Calculated properties

- CdZn2S3 (Cc): HSE06 theoretical least direct gap 2.78 eV, theoretical band gap with spin-orbit coupling 2.75 eV, density 4.34 g/cm³, energy above competing phases 10 meV/atom
- α-AlAsO4: r2SCAN0 theoretical least direct gap 7.75 eV, density 3.36 g/cm³, energy above competing phases -100 meV/atom [observed: density 3.36 g/cm³ (trigonal, 293 K, X-ray density)]
- PrCrO3 (Pnma): HSE06 (remark: 4f levels left out) theoretical least direct gap 4.45 eV [observed: band gap 3.2 eV (powder, diffuse reflectance)]
- MgBa2AsP (Cmc2_1): HSE06 theoretical least direct gap 1.79 eV, theoretical band gap with spin-orbit coupling 1.58 eV
- La2O2Se (P-3m1): HSE06 theoretical least direct gap 3.60 eV, theoretical band gap with spin-orbit coupling 3.20 eV, density 6.26 g/cm³, energy above competing phases -111 meV/atom
- Hg2CdO6Se (P-1): HSE06 theoretical least direct gap 2.73 eV, theoretical band gap with spin-orbit coupling 2.66 eV
- HgAg2SiTeSe3 (Cm): HSE06 theoretical least direct gap 0.86 eV
- Sn2Li2Se3 (P2_1/c): HSE06 theoretical least direct gap 1.06 eV, theoretical band gap with spin-orbit coupling 1.04 eV
- Ag3AsSe4 (Pmn2_1): HSE06 theoretical least direct gap 0.96 eV
- diopside (MgCaSi2O6): HSEsol theoretical least direct gap 7.02 eV, density 3.33 g/cm³, energy above competing phases -14 meV/atom [observed: density 3.277 g/cm³ (diopside, single crystal, 298 K, X-ray density)]
- Y3InO6 (R-3): PBE0 theoretical least direct gap 6.12 eV, theoretical band gap with spin-orbit coupling 5.94 eV, density 5.51 g/cm³, energy above competing phases 8 meV/atom [observed: Y1.5In0.5O3 (alloy, Ia-3): band gap 4.7 eV (film, UV-vis transmission)]
- Cd3Mg2Se5 (Cmc2_1): HSE06 theoretical least direct gap 2.41 eV, theoretical band gap with spin-orbit coupling 2.28 eV